GGA-PBEsol gives cinnabar mercury telluride (remark: without LO-TO splitting) a highest zone-center phonon of 165 cm-1. Experimentally, HgTe (zinc blende, F-43m) has a highest zone-centre phonon of 116 cm⁻¹ (film, 1.5 K, resonant Raman scattering).
MACE-MPA-0 (machine-learned potential) predicts that θ-TaN (P-6m2) (+2.4% biaxial strain in the (0001) plane) (remark: without LO-TO splitting) has a highest zone-center phonon of 402 cm-1.
GGA-PBEsol gives BaCl2 (P-62m) (-2% uniaxial strain along [0001]) (remark: without LO-TO splitting) a highest zone-center phonon of 221 cm-1.
PW91 predicts that TiNiGe half-Heusler (remark: without LO-TO splitting) has a highest zone-center phonon of 273 cm-1.
GGA-PBEsol gives CrB-type calcium monosilicide (under an applied pressure of 8 GPa) (remark: without LO-TO splitting) a highest zone-center phonon of 436 cm-1. When CaSi (Cmcm) is measured, the highest zone-centre phonon is 355.9 cm⁻¹ (film, micro-Raman at room temperature).
PBE+D3(BJ) gives Sb2S3 (R-3m) (remark: without LO-TO splitting) a highest zone-center phonon of 289 cm-1.
PET-OMAD-S (machine-learned potential) gives Ga2PCl (R-3m, rhombohedral) (remark: without LO-TO splitting) a highest zone-center phonon of 272 cm-1.
PET-OMat-S (machine-learned potential) predicts that CrMn3Ge4 (R3, rhombohedral) (remark: without LO-TO splitting) has a highest zone-center phonon of 300 cm-1.